Calculated properties

Compound & Symmetry & System & Method & Remark & Result & experimental value \\
\hline
Fe-Co-Pd-Ni compound FeCoPdNi & Pmmm & Au-on-Ni substitution, 25% Au & DFT-LDA & - & DOS near EF (about ±0.4 eV) 0.914 states/eV per atom; degree of spin polarisation around EF -53.83 %; total spin magnetic moment of the cell 21.27 μB; highest spin moment of any atom 2.807 μB & - \\
Th-Cu compound Th2Cu & I4/mcm & - & r²SCAN & - & V/N 25.5 A^3/atom & volume = 26.00 Å³/atom (diffraction) \\
face-centered cubic Co & - & - & GGA-PBE & - & bulk modulus B 204 GPa & bulk modulus = 187 GPa (fcc) \\
PdIr & R-3m & (10-11) surface, 9.4 Å film & r²SCAN & - & DOS near EF (about ±0.2 eV) 1.221 states/eV per atom & - \\
MgSiAs2 & Pna21 & (010) surface plane, 8.4 Å film & HSE06@PBE & doubtful: the step to a band edge, which was taken from another method's bands, may not hold here & conduction band minimum below the vacuum level 3.80 eV & - \\
Pt2Mo-type Ni2Mo & - & - & GGA-PBE & - & V/N 12.4 A^3/atom & - \\
NbTiCN & P4/mmm & - & WC & - & computed electronic band gap 0.00 eV & - \\
AlB3Sb3As & R3m & - & r²SCAN & doubtful: it includes the strain energy of another functional's geometry & enthalpy of formation 0.31 eV per atom & - \\